Computed values

| crystal | space group | system | functional | atomic volume [Å^3/atom] | experiment |
|---|---|---|---|---|---|
| AgGaSeS | I212121 | -3% biaxial strain in the (001) plane | DFT (PBEsol) | 22.3 | - |
| WTa2 | Fmmm, no. 69 | uniaxial strain ε = +0.75% along [100] | PET-OMAD-S (machine-learned potential) | 16.9 | - |
| ordered In0.75Ga0.25P | R3m, no. 160 | uniaxial strain ε = -1% along [0001] | GFN1-xTB (tight binding) | 25.2 | - |
| orthorhombic TlCl | - | - | PET-OMAD-S (machine-learned potential) | 29.1 | TlCl (Pm-3m): volume 29.68 Å³/atom (diffraction) |
| NiAlLa2O6 | P4/mmm, no. 123 | (001)-plane biaxial strain: +0.5% | DFT (PBEsol) | 10.9 | - |
| cubic KBH4 | F-43m, no. 216 | uniaxial strain ε = +2% along [110] | DFT (PBE) | 12.7 | unstrained KBH4 (P42/nmc): volume 12.01 Å³/atom (diffraction) |
| AlPbSiH | P3m1, no. 156 | - | vdW-DF-cx | 18.6 | - |
| PbO | Pmn21, no. 31 | (010)-plane biaxial strain: +1.5% | rev-vdW-DF2 | 19.5 | unstrained PbO (P4/nmm): volume 19.88 Å³/atom (300 K, diffraction) |